- trigonal Ga2NP (space group No. 156): DFT (PBE) a-axis length 3.561 Å, unit-cell parameter c 11.73 Å, ρ_calc 4.756 g/cc, mean nearest-neighbour (NN) spacing 2.104 Å
- orthorhombic HfGeSi2O8 (space group No. 44), pressurized to 5 GPa: DFT (PBEsol) a-axis length 6.118 Å, lattice constant b 6.342 Å, unit-cell parameter c 5.786 Å, ρ_calc 6.439 g/cc, mean nearest-neighbour (NN) spacing 1.804 Å, d_min(Hf–first shell) 2.006 Å
- SnGe6Pb (space group P3m1): DFT-LDA a-axis length 4.143 Å, unit-cell parameter c 13.73 Å, ρ_calc 6.196 g/cc, mean nearest-neighbour (NN) spacing 2.508 Å, d_min(Sn–first shell) 2.574 Å, longest Sn bond length in the first coordination shell 2.642 Å
- β-Sn3N4 (space group P63/m): DFT (PBE) a-axis length 8.941 Å, unit-cell parameter c 3.471 Å, ρ_calc 5.696 g/cc, mean nearest-neighbour (NN) spacing 2.052 Å, d_min(N–first shell) 2.049 Å, longest N bond length in the first coordination shell 2.078 Å [lab value: Sn3N4 (γ, spinel, Fd-3m): density 7.42 g/cm³]
- monoclinic Sc5InN6 (space group No. 10), uniaxial [010] strain of +2%: DFT (PBE) a-axis length 5.549 Å, lattice constant b 3.287 Å, unit-cell parameter c 7.849 Å, ρ_calc 4.913 g/cc, mean nearest-neighbour (NN) spacing 2.246 Å, d_min(N–first shell) 2.208 Å
- HfPtSSe3, two-dimensional structure: r2SCAN meta-GGA a-axis length 3.691 Å, lattice constant b 12.23 Å, mean nearest-neighbour (NN) spacing 2.515 Å, thickness excluding van der Waals radii 3.418 Å
- monoclinic HfO2 (space group P21/c), -1% biaxial strain in the (001) plane: DFT (PBE) a-axis length 5.089 Å, lattice constant b 5.138 Å, unit-cell parameter c 5.369 Å, ρ_calc 10.09 g/cc, mean nearest-neighbour (NN) spacing 2.065 Å, d_min(Hf–first shell) 2.029 Å [lab value: HfO2 (P21/c): a = 5.116, b = 5.172, c = 5.295 Å (on the paper's own axes); unstrained HfO2 (monoclinic, P21/c): density 10050 kg/m³]
- hexagonal ordered YIn0.5Ga0.5Se3 (space group No. 187), pressurized to 2 GPa: DFT (PBEsol) a-axis length 4.369 Å, unit-cell parameter c 15.79 Å, ρ_calc 5.320 g/cc, mean nearest-neighbour (NN) spacing 2.621 Å, d_min(Ga–first shell) 2.507 Å, longest Ga bond length in the first coordination shell 2.522 Å
- ZnCdGeSiO6 (space group R3): r2SCAN meta-GGA a-axis length 4.953 Å, unit-cell parameter c 14.42 Å, ρ_calc 6.091 g/cc, mean nearest-neighbour (NN) spacing 1.866 Å, d_min(Ge–first shell) 1.855 Å, longest Ge bond length in the first coordination shell 1.960 Å
- orthorhombic lead selenide (space group No. 63), uniaxial [100] strain of +2.4%: rev-vdW-DF2 a-axis length 4.385 Å, lattice constant b 12.01 Å, unit-cell parameter c 4.407 Å, ρ_calc 8.193 g/cc, mean nearest-neighbour (NN) spacing 2.836 Å, d_min(Pb–first shell) 2.836 Å [lab value: unstrained PbSe (Fm-3m): density 8.15 g/cm³ (300 K)]
- rhombohedral SrSnHfZrO6 (space group No. 160), biaxial ε∥ = -0.5%, (0001) plane: DFT (PBE) a-axis length 5.861 Å, unit-cell parameter c 14.70 Å, ρ_calc 6.516 g/cc, mean nearest-neighbour (NN) spacing 2.126 Å, d_min(Hf–first shell) 2.002 Å, longest Hf bond length in the first coordination shell 2.194 Å
- hexagonal MoSeTe (space group No. 187): rev-vdW-DF2 a-axis length 3.416 Å, unit-cell parameter c 13.55 Å, ρ_calc 7.336 g/cc, mean nearest-neighbour (NN) spacing 2.639 Å
- ScAlGa2N4 (space group R3m), -0.8% biaxial strain in the (0001) plane: DFT (PBE) a-axis length 3.019 Å, unit-cell parameter c 29.66 Å, ρ_calc 5.689 g/cc, mean nearest-neighbour (NN) spacing 2.117 Å, d_min(Al–first shell) 2.081 Å, longest Al bond length in the first coordination shell 2.084 Å
- orthorhombic Pb3WO5BrCl (space group No. 63), biaxial ε∥ = -3%, (010) plane: r2SCAN meta-GGA a-axis length 5.481 Å, lattice constant b 13.92 Å, unit-cell parameter c 10.86 Å, ρ_calc 8.024 g/cc, mean nearest-neighbour (NN) spacing 2.228 Å, d_min(Br–first shell) 3.065 Å
- orthorhombic ordered Hf0.25Zr0.75O2 (space group No. 38), biaxial ε∥ = -1.5%, (001) plane: DFT (PBE) a-axis length 3.561 Å, lattice constant b 7.118 Å, unit-cell parameter c 10.61 Å, ρ_calc 7.166 g/cc, mean nearest-neighbour (NN) spacing 2.059 Å, d_min(Hf–first shell) 2.049 Å
- tetragonal bismuth vanadate (space group No. 115), pressurized to 10 GPa: DFT (PBE) a-axis length 3.425 Å, ρ_calc 7.901 g/cc, mean nearest-neighbour (NN) spacing 2.038 Å, d_min(Bi–first shell) 2.194 Å, longest Bi bond length in the first coordination shell 2.194 Å, volume strain εV -8.130 % [lab value: BiVO4 (pucherite, Pbcn) at ambient pressure: density 6.69 g/cm³]
- monoclinic Ni3GeO4 (space group No. 8), uniaxial [001] strain of -1%: rev-vdW-DF2 a-axis length 4.254 Å, lattice constant b 4.163 Å, unit-cell parameter c 9.071 Å, ρ_calc 6.623 g/cc, mean nearest-neighbour (NN) spacing 1.987 Å, d_min(O–first shell) 1.949 Å
- monoclinic ordered SnS1.5Te0.5 (space group No. 5), pressurized to 1.5 GPa: r2SCAN meta-GGA a-axis length 11.83 Å, lattice constant b 5.659 Å, unit-cell parameter c 5.790 Å, ρ_calc 4.386 g/cc, mean nearest-neighbour (NN) spacing 2.466 Å, d_min(S–first shell) 2.414 Å
- trigonal Y2CdSe4 (space group No. 156), pressurized to 0.5 GPa: DFT (PBEsol) a-axis length 4.649 Å, unit-cell parameter c 12.09 Å, ρ_calc 4.447 g/cc, mean nearest-neighbour (NN) spacing 2.629 Å, d_min(Se–first shell) 2.481 Å, longest Se bond length in the first coordination shell 2.886 Å
- NiAs-type PtSb, biaxial ε∥ = -1%, (11-20) plane: DFT (PBE) a-axis length 4.208 Å, unit-cell parameter c 5.482 Å, ρ_calc 12.39 g/cc, mean nearest-neighbour (NN) spacing 2.767 Å, d_min(Sb–first shell) 2.792 Å, longest Sb bond length in the first coordination shell 2.805 Å [lab value: unstrained PtSb (NiAs type, P63/mmc): a = 4.138, c = 5.471 Å]
- monoclinic BaNi2As2 (space group No. 12), biaxial ε∥ = +1.2%, (001) plane: DFT (PBEsol) a-axis length 12.24 Å, lattice constant b 4.162 Å, unit-cell parameter c 4.104 Å, ρ_calc 6.815 g/cc, mean nearest-neighbour (NN) spacing 2.531 Å, d_min(Ba–first shell) 3.388 Å
- hexagonal ZrSiC2 (space group No. 186): DFT (PBE) a-axis length 3.314 Å, unit-cell parameter c 11.31 Å, ρ_calc 4.425 g/cc, mean nearest-neighbour (NN) spacing 1.984 Å
- tetragonal yttrium nickel borocarbide (space group No. 139): DFT (PBEsol) a-axis length 3.506 Å, unit-cell parameter c 10.30 Å, ρ_calc 6.290 g/cc, mean nearest-neighbour (NN) spacing 1.847 Å [lab value: a = 3.529, c = 10.538 Å (300 K)]
- trigonal ordered In0.5Al0.5Sb (space group No. 156): r2SCAN meta-GGA a-axis length 4.487 Å, unit-cell parameter c 7.402 Å, ρ_calc 4.958 g/cc, mean nearest-neighbour (NN) spacing 2.719 Å, d_min(Sb–first shell) 2.681 Å, longest Sb bond length in the first coordination shell 2.839 Å